We ran DFT (r2SCAN) on BaY2Rh9 (R-3m) and found that its theoretical band gap is 0.0 eV.

We ran hybrid DFT (HSE06) on C$_{16}$H$_{19}$BrO$_{3}$S (P$\bar{1}$) and found that its theoretical band gap is 4.2 eV.

We ran hybrid DFT (HSE06) on Tl2Mn2SnSe6 (C2/m) and found that its theoretical band gap is 0.0 eV.

When LiPa$_{2}$UO$_{8}$ (F222) is calculated with hybrid DFT (HSE06), the theoretical band gap is 3.0 eV.

When Ta$_{6}$Nb$_{5}$Au (Immm) is calculated with DFT (r2SCAN), the theoretical band gap is 0.0 eV.

We ran hybrid DFT (HSE06) on Ca5Ge2As6 (Pbam) and found that its theoretical band gap is 0.5 eV.

We ran hybrid DFT (HSE06) on RbPb2LaBr8 (P2/m) and found that its theoretical band gap is 3.8 eV.

When Ba$_{8}$Sb$_{3}$AsI$_{4}$ (R$\bar{3}$m) is calculated with r2SCAN+rVV10, the theoretical band gap is 1.2 eV.

We ran hybrid DFT (HSE06) on Ca$_{3}$TeO$_{4}$Br$_{2}$ (Amm2) and found that its theoretical band gap is 4.7 eV.

Measurements on CuAlBrCl3 (alloy, P-42c) find an optical gap of 4.39 eV (diffuse reflectance onset). When CuAlBrCl$_{3}$ (P1) is calculated with hybrid DFT (HSE06), the theoretical band gap is 4.5 eV.

We ran hybrid DFT (HSE06) on La6Ir2TeSe3 (C2/m) and found that its theoretical band gap is 0.0 eV.

When RbPmF4 (Pnma) is calculated with DFT (r2SCAN) (remark: 4f levels left out), the theoretical band gap is 7.8 eV.

When Co$_{3}$Zn$_{4}$ (I4/mmm) is calculated with DFT (r2SCAN), the theoretical band gap is 0.0 eV.

When In$_{2}$GeTe$_{4}$ (I$\bar{4}$) is calculated with hybrid DFT (HSE06), the theoretical band gap is 1.1 eV.

When Cs$_{2}$NaTlBi$_{2}$ (Ibam) is calculated with r2SCAN+rVV10, the theoretical band gap is 0.2 eV.

We ran DFT (r2SCAN) on Ti3Fe (Cmcm) and found that its theoretical band gap is 0.0 eV.